Calculated properties

C18H14N2O2S2 (space group P21/c) / r2SCAN+D3(BJ) (remark: doubtful: two programs disagree under rVV10) / lattice parameter a: 3.863 Å; vs measured: a = 3.983, b = 10.6, c = 18.559 Å (single crystal, 296.2 K, single-crystal X-ray diffraction, on the paper's own axes)
BiI2 (space group C2/m) / PET-OMAD-S+D3(BJ) (machine-learned potential) / G_VRH: 9.49 GPa / isotropic Young's modulus in the Voigt–Reuss–Hill (VRH) scheme: 24.84 GPa / Poisson's ratio (Hill): 0.309
Ti3NiTe6 (space group R-3) / r2SCAN / bulk modulus B: 53 GPa
Nb4Zn3 (space group P6/mmm) / HSE06 / electronic DOS in a window of about ±0.2 eV centered on the Fermi energy: 0.316 states/eV per atom / G_VRH: 109.0 GPa / isotropic Young's modulus in the Voigt–Reuss–Hill (VRH) scheme: 268.4 GPa / elastic stiffness constant C11: 330.8 GPa / elastic stiffness constant C12: 78.52 GPa / elastic stiffness constant C13: 86.45 GPa
ordered Ga0.5Al1.5NAs (space group Cm), -0.5% biaxial strain in the (010) plane / AM05 / electronic DOS in a window of about ±0.2 eV centered on the Fermi energy: 0.038 states/eV per atom
IrCu4Ag (space group P3m1), +1% uniaxial strain along [11-20] / SevenNet-l3i5 (machine-learned potential) / volume per atom: 13.5 Å3/atom
LaRhSiP (space group P4/nmm) / HSE06 / volume per atom: 19.7 Å3/atom
C10H6Tl2F4N4 (space group C2/m) / rVV10 / formation energy per atom: -0.13 eV atom⁻¹
C4H12Cl6O4Ta2 (space group P-1) / PBEsol (remark: doubtful: it includes the strain energy of another functional's geometry) / formation energy per atom: -0.92 eV atom⁻¹
LaCoInGaBi (space group P-1), P-1 order / r2SCAN / calculated band gap Eg: 0.00 eV
IrPt4Ni3 (space group I4/mmm) / PBEsol / vt (polycrystal): 2.498 km s⁻¹ / ΘD (elastic): 351.8 K
PbBeSTe (space group I-4m2) / HSE06 / calculated band gap Eg: 1.24 eV
Ti3MoAl2 (space group P-3m1), -1.5% uniaxial strain along [0001] / r2SCAN (remark: doubtful: the average over energy may be far from the value at the Fermi level itself, and can even change the other way) / electronic DOS in a window of about ±0.2 eV centered on the Fermi energy: 0.394 states/eV per atom
ordered Si0.4Ge0.6 (space group R3m), at 1.5 GPa / PBEsol / volume per atom: 21.2 Å3/atom
C2H2N2O (space group Pnma) / HSE06+D3 / volume per atom: 11.4 Å3/atom
TaPt2Cu (space group P4/mmm) / r2SCAN / volume per atom: 14.9 Å3/atom
Ni8AgSn3 (space group P-6m2) / r2SCAN / electronic DOS in a window of about ±0.4 eV centered on the Fermi energy: 0.704 states/eV per atom
Ba3CoC4 (space group C2/m) / optB86b-vdW (remark: doubtful: it includes the strain energy of another functional's geometry) / formation energy per atom: -0.09 eV atom⁻¹
C (carbon) (space group C2/m) / r2SCAN / harmonic mean of the directional hole effective masses: 0.496 m_0; vs measured: C (diamond, Fd-3m): hole mass 1.1 m_e (single crystal, 1e+16 carriers per cm³, 300 K, type IIb, p-type, optical)
Ba2CoKN (space group P4/mmm) / PBEsol / lowest optical phonon frequency at Γ (imaginary shown as negative): -38.53 cm⁻¹
monoclinic zirconium oxide, -1.5% uniaxial strain along [001] / MACE-MPA-0+D3(BJ) (machine-learned potential) / volume per atom: 12.0 Å3/atom; vs measured: unstrained ZrO2 (P21/c): volume 11.73 Å³/atom (298 K, diffraction)
C9H10N2 (space group P2_1) / rVV10 / calculated min. direct gap: 3.878 eV
Y2Pd2Co (space group Immm), at 15 GPa / LDA / electronic DOS in a window of about ±0.2 eV centered on the Fermi energy: 0.857 states/eV per atom
RuPt2AgAu4 (space group R-3m) / MACE-MPA-0 (machine-learned potential) (remark: without LO-TO splitting) / highest-frequency Γ mode without LO–TO splitting: 146 cm⁻¹
Ca2ZnSn (space group Fm-3m) / RPA@r2SCAN (remark: doubtful: it includes the strain energy of another functional's geometry) / formation energy per atom: -0.49 eV atom⁻¹
La2GaAl2Sb (space group P-6m2) / r2SCAN / volume per atom: 25.5 Å3/atom
BaLi4Sb2 (space group R-3m), +6.75% shear strain between [0001] and [11-20] / AM05 / calculated min. direct gap: 1.049 eV
CO2 (space group P42/mnm), at 3 GPa / rVV10 / lowest optical phonon frequency at Γ (imaginary shown as negative): 136.3 cm⁻¹
FeCoPd6 (space group P4/mmm) / PET-OMat-S (machine-learned potential) / formation energy per atom: -0.03 eV atom⁻¹
Hf3Ge2 (space group P4/mbm), at 7.5 GPa / r2SCAN / volume per atom: 17.9 Å3/atom
FeMn (space group Pm-3m) / PBEsol / formation energy per atom: 0.09 eV atom⁻¹
AsGaCl6 (space group R-3) / r2SCAN / formation energy per atom: -0.89 eV atom⁻¹